Simulation summary

Crystal; Symmetry; Functional; Result; experiment
Zn3Cd2MgO6; No. 156; PET-MAD-S 1.6 (machine-learned potential); "shear modulus (Hill average) 29.73 GPa; Young's modulus (Hill average) 82.54 GPa; elastic constant C11 161.4 GPa; elastic constant C12 98.77 GPa; elastic constant C13 97.33 GPa; elastic constant C33 203.3 GPa"; -
Cd2MgS2Te; Imm2; PBEsol; "shear modulus (Hill average) 15.81 GPa; Young's modulus (Hill average) 43.06 GPa; Poisson's ratio (Hill average) 0.361; longitudinal speed of sound in a polycrystal 4.012 km/s; transverse speed of sound in a polycrystal 1.869 km/s"; -
Ag2Ti; No. 129; r2SCAN; "shear modulus (Hill average) 35.37 GPa; Young's modulus (Hill average) 95.73 GPa; elastic constant C11 189.9 GPa; elastic constant C12 48.41 GPa; elastic constant C13 94.68 GPa; elastic constant C33 125.4 GPa"; -
Al5P3Se3; No. 25; PET-MAD-S 1.6 (machine-learned potential); "shear modulus (Hill average) 34.27 GPa; Young's modulus (Hill average) 85.68 GPa; Poisson's ratio (Hill average) 0.250; longitudinal speed of sound in a polycrystal 5.744 km/s; transverse speed of sound in a polycrystal 3.316 km/s; elastic Debye temperature 388.2 K"; -
chalcopyrite CdGeP2; -; PBEsol; "shear modulus (Hill average) 36.97 GPa; Young's modulus (Hill average) 94.99 GPa; elastic constant C11 109.5 GPa; elastic constant C12 55.69 GPa; elastic constant C13 58.11 GPa; elastic constant C33 98.96 GPa"; -
monoclinic AlGaO3; C2/m; PET-OMAD-S (machine-learned potential); "shear modulus (Hill average) 84.68 GPa; Young's modulus (Hill average) 218.3 GPa; highest zone-centre vibration of the computed cell 773.4 cm⁻¹; energy of mixing from Ga2O3 and Al2O3 in the C2/m structure 24.49 meV/atom; Poisson's ratio (Hill average) 0.289; longitudinal speed of sound in a polycrystal 7.739 km/s"; -
Mg6Se2TeS3; No. 1; PBEsol; "shear modulus (Hill average) 15.71 GPa; Young's modulus (Hill average) 42.64 GPa; Poisson's ratio (Hill average) 0.357; longitudinal speed of sound in a polycrystal 4.946 km/s; transverse speed of sound in a polycrystal 2.334 km/s"; -
In2GaAsSb2; Imm2; PET-MAD-S 1.6 (machine-learned potential); "shear modulus (Hill average) 24.75 GPa; Young's modulus (Hill average) 63.27 GPa; Poisson's ratio (Hill average) 0.278; Vickers hardness (empirical estimate) 3.737 GPa; longitudinal speed of sound in a polycrystal 3.794 km/s; transverse speed of sound in a polycrystal 2.103 km/s"; -
Ru2LaB2; No. 70; SevenNet-l3i5 (machine-learned potential); "shear modulus (Hill average) 28.93 GPa; Young's modulus (Hill average) 82.09 GPa; Poisson's ratio (Hill average) 0.419; longitudinal speed of sound in a polycrystal 5.130 km/s; transverse speed of sound in a polycrystal 1.917 km/s; elastic Debye temperature 260.9 K"; Ru2LaB2 (Ru2LaB2-type orthorhombic, F222): Debye temperature = 343 K (ceramic, calorimetric, heat capacity)
AgScBaTe2Se; No. 63; PET-MAD-S 1.6 (machine-learned potential); "shear modulus (Hill average) 24.89 GPa; Young's modulus (Hill average) 62.86 GPa; highest zone-centre vibration of the computed cell 218.5 cm⁻¹; energy of mixing from BaScAgSe3 and BaScAgTe3 in the Cmcm structure -0.588 meV/atom; Poisson's ratio (Hill average) 0.263; longitudinal speed of sound in a polycrystal 3.598 km/s"; -
SnGaMg6; No. 123; SevenNet-l3i5 (machine-learned potential); "shear modulus (Hill average) 8.38 GPa; Young's modulus (Hill average) 23.59 GPa; elastic constant C11 57.80 GPa; elastic constant C12 35.18 GPa; elastic constant C13 34.75 GPa; elastic constant C33 57.29 GPa"; -
Zn4HfAg; No. 191; PET-OMAD-S (machine-learned potential); "shear modulus (Hill average) 43.86 GPa; Young's modulus (Hill average) 115.3 GPa; elastic constant C11 191.5 GPa; elastic constant C12 66.68 GPa; elastic constant C13 62.73 GPa; elastic constant C33 169.8 GPa"; -
GaPdSc; No. 63; SevenNet-0 (machine-learned potential); "shear modulus (Hill average) 28.46 GPa; Young's modulus (Hill average) 78.78 GPa; Poisson's ratio (Hill average) 0.384; longitudinal speed of sound in a polycrystal 4.667 km/s; transverse speed of sound in a polycrystal 2.026 km/s; elastic Debye temperature 261.7 K"; -
CuNb2C MAX phase; -; SevenNet-l3i5 (machine-learned potential); "shear modulus (Hill average) 59.69 GPa; Young's modulus (Hill average) 161.7 GPa; elastic constant C11 240.1 GPa; elastic constant C12 134.2 GPa; elastic constant C13 167.3 GPa; elastic constant C33 256.6 GPa"; -
AgCs3O; No. 194; SevenNet-0+D3(BJ) (machine-learned potential); "shear modulus (Hill average) 5.77 GPa; Young's modulus (Hill average) 15.46 GPa; elastic constant C11 26.47 GPa; elastic constant C12 12.56 GPa; elastic constant C13 7.31 GPa; elastic constant C33 37.50 GPa"; -
Cu2ZnIn2Se5; Cm; SevenNet-0 (machine-learned potential); "shear modulus (Hill average) 15.77 GPa; Young's modulus (Hill average) 42.78 GPa; highest zone-centre vibration of the computed cell 204.3 cm⁻¹; Poisson's ratio (Hill average) 0.356; longitudinal speed of sound in a polycrystal 3.616 km/s; transverse speed of sound in a polycrystal 1.710 km/s"; -
NiAgSn8; C222; MACE-MPA-0 (machine-learned potential); "shear modulus (Hill average) 11.22 GPa; Young's modulus (Hill average) 31.29 GPa; Poisson's ratio (Hill average) 0.395; longitudinal speed of sound in a polycrystal 2.938 km/s; transverse speed of sound in a polycrystal 1.226 km/s; elastic Debye temperature 141.5 K"; -
ZnSiN2; I-42d; PET-OMat-S (machine-learned potential); "shear modulus (Hill average) 114.7 GPa; Young's modulus (Hill average) 286.3 GPa; elastic constant C11 291.6 GPa; elastic constant C12 129.6 GPa; elastic constant C13 148.1 GPa; elastic constant C33 268.9 GPa"; -
CuHfSc4; No. 123; PET-OMat-S (machine-learned potential); "shear modulus (Hill average) 29.15 GPa; Young's modulus (Hill average) 75.97 GPa; elastic constant C11 101.6 GPa; elastic constant C12 36.44 GPa; elastic constant C13 53.37 GPa; elastic constant C33 89.27 GPa"; -
AlNi6Mo; No. 123; EAM (force field); "shear modulus (Hill average) 39.68 GPa; Young's modulus (Hill average) 108.0 GPa; elastic constant C11 138.2 GPa; elastic constant C12 125.1 GPa; elastic constant C13 119.4 GPa; elastic constant C33 167.4 GPa"; -
NbTl2FrSe4; No. 121; PET-MAD-S 1.6 (machine-learned potential); "shear modulus (Hill average) 6.37 GPa; Young's modulus (Hill average) 17.14 GPa; elastic constant C11 47.02 GPa; elastic constant C12 9.55 GPa; elastic constant C13 6.89 GPa; elastic constant C33 30.20 GPa"; -
SrAlPt2Sn; I-4m2; PET-MAD-S 1.6 (machine-learned potential); "shear modulus (Hill average) 30.85 GPa; Young's modulus (Hill average) 83.71 GPa; elastic constant C11 126.3 GPa; elastic constant C12 70.46 GPa; elastic constant C13 86.88 GPa; elastic constant C33 142.2 GPa"; -
TaSc4Lu2O12; No. 1; PBEsol; "shear modulus (Hill average) 70.40 GPa; Young's modulus (Hill average) 185.6 GPa; highest zone-centre vibration of the computed cell 774.9 cm⁻¹; energy of mixing from Sc6TaO12 and Lu6TaO12 in the R-3 structure 5.520 meV/atom; Poisson's ratio (Hill average) 0.318; longitudinal speed of sound in a polycrystal 6.252 km/s"; -
Pb3SnTe4; R-3m; PET-OMAD-S (machine-learned potential); "shear modulus (Hill average) 21.12 GPa; Young's modulus (Hill average) 53.79 GPa; elastic constant C11 68.09 GPa; elastic constant C12 18.20 GPa; elastic constant C13 33.19 GPa; elastic constant C33 50.65 GPa"; -
Al2Ru5Ta2Ti; No. 123; MACE-MPA-0 (machine-learned potential); "shear modulus (Hill average) 100.8 GPa; Young's modulus (Hill average) 263.0 GPa; elastic constant C11 354.9 GPa; elastic constant C12 151.4 GPa; elastic constant C13 154.9 GPa; elastic constant C33 379.6 GPa"; -
HgCaBr2; No. 166; PET-OMat-S (machine-learned potential); "shear modulus (Hill average) 2.78 GPa; Young's modulus (Hill average) 6.99 GPa; elastic constant C11 20.38 GPa; elastic constant C12 4.68 GPa; elastic constant C13 1.16 GPa; elastic constant C33 3.56 GPa"; -
Ge4SnC3; P3m1; MACE-MPA-0 (machine-learned potential); "shear modulus (Hill average) 32.02 GPa; Young's modulus (Hill average) 83.94 GPa; elastic constant C11 111.7 GPa; elastic constant C12 50.85 GPa; elastic constant C13 47.60 GPa; elastic constant C33 155.8 GPa"; -
In8Au2PdNi; No. 139; MACE-MPA-0 (machine-learned potential); "shear modulus (Hill average) 22.83 GPa; Young's modulus (Hill average) 60.93 GPa; elastic constant C11 88.12 GPa; elastic constant C12 48.43 GPa; elastic constant C13 47.76 GPa; elastic constant C33 87.58 GPa"; -
CuMn3Au8; No. 12; SevenNet-0 (machine-learned potential); "shear modulus (Hill average) 11.98 GPa; Young's modulus (Hill average) 34.65 GPa; highest zone-centre vibration of the computed cell 188.7 cm⁻¹; Poisson's ratio (Hill average) 0.446; longitudinal speed of sound in a polycrystal 2.870 km/s; transverse speed of sound in a polycrystal 0.893 km/s"; -
Ag2Zn2In2Se3S3; P1; SevenNet-0+D3(BJ) (machine-learned potential); "shear modulus (Hill average) 12.58 GPa; Young's modulus (Hill average) 35.09 GPa; highest zone-centre vibration of the computed cell 302.3 cm⁻¹; energy of mixing from AgZnInS3 and AgZnInSe3 in the Cm structure 3.367 meV/atom; Poisson's ratio (Hill average) 0.395; longitudinal speed of sound in a polycrystal 3.735 km/s"; -
Lu2Se3; C2/m; r2SCAN; "shear modulus (Hill average) 34.21 GPa; Young's modulus (Hill average) 83.04 GPa; Poisson's ratio (Hill average) 0.214; longitudinal speed of sound in a polycrystal 3.610 km/s; transverse speed of sound in a polycrystal 2.178 km/s"; -
ordered Sc0.4Al0.6N; No. 44; MACE-MPA-0 (machine-learned potential); "shear modulus (Hill average) 65.85 GPa; Young's modulus (Hill average) 174.3 GPa; Poisson's ratio (Hill average) 0.323; longitudinal speed of sound in a polycrystal 8.754 km/s; transverse speed of sound in a polycrystal 4.475 km/s; elastic Debye temperature 649.0 K"; -